Simulation summary

FeSi-type ruthenium monosilicide (space group P2$_1$3), Lu at the Ru position, 1 in every 16 substituted
functional: DFT-HSE06
calculated largest gap near E$_F$: 0.285 eV
calculated gap between the highest occupied and lowest unoccupied levels: 0.000 eV
measured: undoped RuSi (P213): band gap 0.31 eV (activated resistivity)

Sc$_2$Rh$_4$Ag$_2$B (space group I4/mmm)
functional: DFT-HSE06
enthalpy of formation: -0.73 eV atom⁻¹

Cs3Ag2Cl3IBr (space group I-4m2)
functional: DFT-HSE06
enthalpy of formation: -1.41 eV atom⁻¹

Ti4C2GeSn (space group P-6m2), (11-20) surface, 6.2 Å film
functional: PET-OMat-S (machine-learned potential)
surface energy per unit area: 2.05 J/m^2